With r2SCAN+rVV10, we obtain for PtSn2S6 (P-31m) a mass density of 5.208 g cm⁻³, an average nearest-neighbor distance ⟨dNN⟩ of 2.430 angstrom, an a-axis length of 6.258 angstrom, a lattice constant c of 5.874 angstrom and a mean separation ⟨d⟩ between sulfur and its 3 closest neighbors of 2.509 angstrom.
With GGA-PBEsol, we obtain for VTi3CN3 (P4mm) a bulk modulus of 300 GPa.
With B3PW91, we obtain for zinc-blende CdSe (F-43m) (-3% biaxial strain parallel to (110)) (remark: without LO-TO splitting) a highest-frequency Γ mode without LO–TO splitting of 172 cm-1. As measured, unstrained CdSe (zincblende, F-43m) has a zone-centre TO phonon of 169 cm⁻¹ (300 K).
With r²SCAN, we obtain for Mn5As (Cmmm) (remark: doubtful: it relaxed to a cell whose proportions differ from the given one's by over 8%) a lowest ω_opt(Γ) (< 0 if imaginary) of 99.27 cm-1.
With HSE, we obtain for CdO (Fm-3m) (-1.5% biaxial strain in the (110) plane) an atomic volume of 12.8 A^3/atom. Experiment gives unstrained CdO (Fm-3m) a volume of 12.94 Å³/atom (diffraction).
With PET-OMat-S (machine-learned potential), we obtain for WRbCs2O3F3 (R3) a Voigt–Reuss–Hill shear modulus of 14.64 GPa, a Hill-averaged Young's modulus of 37.77 GPa, a single-crystal elastic constant C11 of 48.76 GPa, a single-crystal elastic constant C12 of 20.03 GPa, a single-crystal elastic constant C13 of 22.06 GPa and a single-crystal elastic constant C33 of 43.72 GPa.
With HISS, we obtain for YScPdCu (F-43m) a single-crystal elastic constant C44 of 20.59 GPa, a Poisson's ratio (Voigt–Reuss–Hill average) of 0.368, a polycrystalline longitudinal sound velocity of 4.430 km/s, a polycrystalline transverse sound velocity of 2.026 km/s and a Debye temperature (elastic) of 252.0 K.
Calculations on VTa2N3 (P-62c) with GGA-PBEsol yield an atomic volume of 10.5 A^3/atom.
Calculations on CaSr3Br8 (I4/mmm) with B1WC yield a computed E_gap of 5.11 eV.
Calculations on γ-TaNO (-1.5% uniaxial strain parallel to [001]) with r²SCAN yield an E(ε) − E(0) of 2.843 meV atom⁻¹ and a uniaxial stress σ (positive in tension) of -4.426 GPa.
Calculations on Mg4CsPAs2 (P4/mmm) with vdW-DF-cx yield a computed lowest direct band-gap energy E_dir of 1.455 eV.
With r²SCAN, we obtain for BiCaO3 (R3) (remark: without LO-TO splitting) a highest-frequency Γ mode without LO–TO splitting of 591 cm-1.